Calculated properties

Crystal  Space group  Functional  Result  experimental value
B₂F₈NaTl  P3̄  DFT (r2SCAN)  valence-band hole effective mass within the ab plane 5.0 m0  -
V2Pt9Al  P4/mmm  DFT (r2SCAN)  resistivity–mean free path product along the worst axis 29.4 ×10⁻¹⁶ Ω m²  -
LiBaAlF6  P21/c  DFT (r2SCAN)  Vzz(Li) 0.085 ×10²¹ V/m²; η of the EFG at Li 0.42; Li NQCC (absolute value) 0.082 MHz; highest-frequency Li NQR line 0.042 MHz; Vzz(Ba) 9.22 ×10²¹ V/m²; η of the EFG at Ba 0.80  -
AsGe₂Te₃Y₆  C2/m  r2SCAN+rVV10  Y 4d partial density of states at the Fermi level per eV per Y atom 0.32; Ge 4s partial density of states at the Fermi level per eV per Ge atom 0.001; Ge 4p partial density of states at the Fermi level per eV per Ge atom 0.071; As 4s partial density of states at the Fermi level per eV per As atom 0.001; As 4p partial density of states at the Fermi level per eV per As atom 0.040; Te 5s partial density of states at the Fermi level per eV per Te atom 0.001  -
barium iridium oxide Ba₂IrO₃  Immm  DFT (r2SCAN)  Ba 5p orbital occupancy per atom 5.9; mean energy of the filled barium 5p states measured from the Fermi level -12.70 eV; Ir 5d orbital occupancy per atom 7.4; mean energy of the filled iridium 5d states measured from the Fermi level -2.70 eV; O 2p orbital occupancy per atom 5.1; mean energy of the filled oxygen 2p states measured from the Fermi level -4.06 eV  -
Ca-Mg-Zn compound CaMg₆Zn₆  P6/mmm  DFT (r2SCAN)  real part of the relative permittivity at 633 nm -25; ε2 at 633 nm 25  -
calcium gallium fluoride CaGaF₅  C2/c  DFT (r2SCAN)  Ga 4s orbital occupancy per atom 0.4; gallium 4s band centre (filled states only, valence band top at zero) -5.07 eV; Ga 4p orbital occupancy per atom 0.5; gallium 4p band centre (filled states only, valence band top at zero) -2.95 eV; F 2p orbital occupancy per atom 5.7; fluorine 2p band centre (filled states only, valence band top at zero) -1.47 eV  -
CsPb2CeCl8  P2/m  hybrid DFT (HSE06)  calculated Eg^dir 3.98 eV  -
TlPa(BO3)2  C2/c  DFT (r2SCAN)  mean atomic volume 14.9 Å³ per atom  -
Ru-Mn-Al compound Ru₂MnAl  P4/mmm  DFT (r2SCAN)  distance between the nearest ruthenium and aluminum atoms 2.58 Å; distance between the nearest ruthenium and manganese atoms 2.58 Å  -
Sb₂SnTe₃  P3̄m1  r2SCAN+rVV10  avg. Bader vol. (Sn) 24.0 Å³; avg. Bader vol. (Sb) 28.6 Å³; avg. Bader vol. (Te) 36.7 Å³  -
Y-Pb compound Y₅Pb₃  P6₃/mcm  DFT (r2SCAN)  net magnetic moment μ 0.05 Bohr magnetons per atom  -
CGeMn₃  Pm3̄m  DFT (r2SCAN)  d ln M/d ln V 1.00; bulk modulus 99.3 GPa  -
francium gadolinium fluoride Fr₂GdF₆  P6̄2m  DFT (r2SCAN)  hyperbolic spectral bandwidth Δ(ħω) 0.00 eV; average imaginary part of the interband relative permittivity (800–2500 nm) 2.2  -
Cs2RbPu3F12  R-3m  DFT (r2SCAN)  calculated Eg^dir 0.96 eV; calculated band gap in the presence of spin-orbit coupling 0.73 eV  -
FrF5  C2/c  r2SCAN + SOC  valence-band spin splitting 0.00 meV; linear spin-splitting coefficient for holes 0.00 eV Å; conduction-electron spin splitting 0.00 meV; spin-splitting coefficient αCB 0.00 eV Å  -
Tm-Pd-Ga compound TmPdGa₂  Cmcm  DFT (r2SCAN)  mean atomic volume 17.8 Å³ per atom  volume = 17.85 Å³/atom (diffraction)
KLiPbSe2  C2/m  r2SCAN+rVV10 shifted to the HSE06 gap  calculated absorption onset relative to the band gap 0.23 eV; lowest photon energy with direct absorption coefficient α_dir ≥ 10 μm⁻¹ 2.99 eV; α at 589 nm (direct transitions only) 0.00 per μm; η_max of an ideal 0.5 μm thick solar cell (direct transitions only) 15.2 %  -
copper tantalum fluoride CuTaF₆  C2/m  r2SCAN+rVV10  distance between the nearest copper and fluorine atoms 1.90 Å; distance between the nearest tantalum and fluorine atoms 1.90 Å  -
zirconium copper phosphide Zr₂CuP  P2₁/m  DFT (r2SCAN)  B0 153 GPa  -
yttrium ruthenium germanide YRuGe₂  Immm  DFT (r2SCAN)  unscreened Drude plasma frequency ħω_p 3.36 eV; minimum unscreened ħω_p over polarizations 2.17 eV; lowest plasmon energy 17.52 eV; fraction of incident sunlight absorbed by an opaque specimen 48 %; T_lum (film thickness 10 nm) 33 %; hyperbolic spectral bandwidth Δ(ħω) 0.00 eV  -
scandium tin tantalum oxide ScSnTaO₆  P4₂nm  DFT (r2SCAN)  average Bader charge of Sc 2.16 e; average Bader charge of Sn 2.62 e; average Bader charge of Ta 3.07 e; average Bader charge of O -1.31 e  -
V-Ni-Ru-Ga compound VNiRuGa  F4̄3m  DFT (r2SCAN)  Ga 4s orbital occupancy per atom 1.2; mean energy of the filled gallium 4s states measured from the Fermi level -7.89 eV; Ga 4p orbital occupancy per atom 2.6; mean energy of the filled gallium 4p states measured from the Fermi level -3.98 eV  -
La-Au-Ga compound La₂Au₃Ga  Pmm2  DFT (r2SCAN)  resistivity–mean free path product along the worst axis 25.0 ×10⁻¹⁶ Ω m²  -
cesium lanthanum selenide CsLaSe₄  P4/nbm  r2SCAN+rVV10  VB1–VB2 splitting 0.40 eV  -
GeO₅Sc₅  C2/m  DFT (r2SCAN)  Vzz(Ge) 1.62 ×10²¹ V/m²; η of the EFG at Ge 0.88; Ge NQCC (absolute value) 7.70 MHz; highest-frequency Ge NQR line 1.20 MHz  -
HfTiCoIr  F-43m  DFT (r2SCAN)  enthalpy of formation -0.71 eV/atom  -
LaCu8Zn4  I4/mmm  DFT (r2SCAN)  La 5d orbital occupancy per atom 2.7; mean energy of the filled lanthanum 5d states measured from the Fermi level -2.47 eV; La 4f orbital occupancy per atom 0.2; mean energy of the filled lanthanum 4f states measured from the Fermi level -2.16 eV; Cu 3d orbital occupancy per atom 9.8; mean energy of the filled copper 3d states measured from the Fermi level -3.08 eV  -
BGaO₄Pb  Pnma  DFT (r2SCAN)  shear modulus of elasticity 40.9 GPa; modulus of elasticity in tension 104 GPa; negative ratio of transverse to axial strain 0.28; density 6.79 g/cm^3; bulk modulus 66.1 GPa; universal elastic anisotropy (AU) 4.1  -
Ba2GaSn3  Pmm2  DFT (r2SCAN)  volume-normalized absorption cross section of a small nanosphere in water (400–700 nm) 16 μm²/μm³; volume-normalized absorption cross section of a small nanosphere in water (700–1350 nm) 9.7 μm²/μm³  -
Li-Au-Cd compound Li₂Au₅Cd  I4/mmm  DFT (r2SCAN)  Vzz(Li) 0.06 ×10²¹ V/m²; η of the EFG at Li 0.28; Li NQCC (absolute value) 0.060 MHz; highest-frequency Li NQR line 0.030 MHz; Vzz(Cd) -4.85 ×10²¹ V/m²; η of the EFG at Cd 0.00  -
F₆In₂Si  P6₃mc  DFT (r2SCAN)  energy above the hull (EAH) 22 meV per atom; cohesive energy (E_coh) 4.37 eV/atom; density 4.30 g/cm^3  -